Calculated properties

formula & symmetry & theory & computed band gap [eV] & experiment \\
\hline
Ba2CaTi3O9 & Amm2 & r²SCAN & 2.59 & - \\
AgIn2PS2 & I-4m2 & HSE & 1.19 & - \\
LiAlS2 & Pmc21 & HSE & 4.39 & - \\
AlNBr4 & C2/m & rev-vdW-DF2 & 1.67 & - \\
YAuCl6 & C2 & GW (G0W0@r2SCAN) & 3.44 & - \\
TiNbSbO6 & P21/c & HSE & 3.13 & - \\
BaRh2Ge4S6 & Pbca & r²SCAN & 1.59 & - \\
SnB2O3F2 & P31m & HSE & 5.80 & band gap 5.1 eV (powder, UV-vis reflectance) \\
CrB-type ThRh & - & r²SCAN & 0.00 & band gap 0 eV (B_f, a metal, no gap) \\
SiN & Cmc21 & HSE & 2.54 & - \\
AlPO4 & P21 & TASK & 8.74 & AlPO4 (phase not stated): optical gap 8.1 eV \\
LiYW2O8 & P2/c & r²SCAN & 4.05 & - \\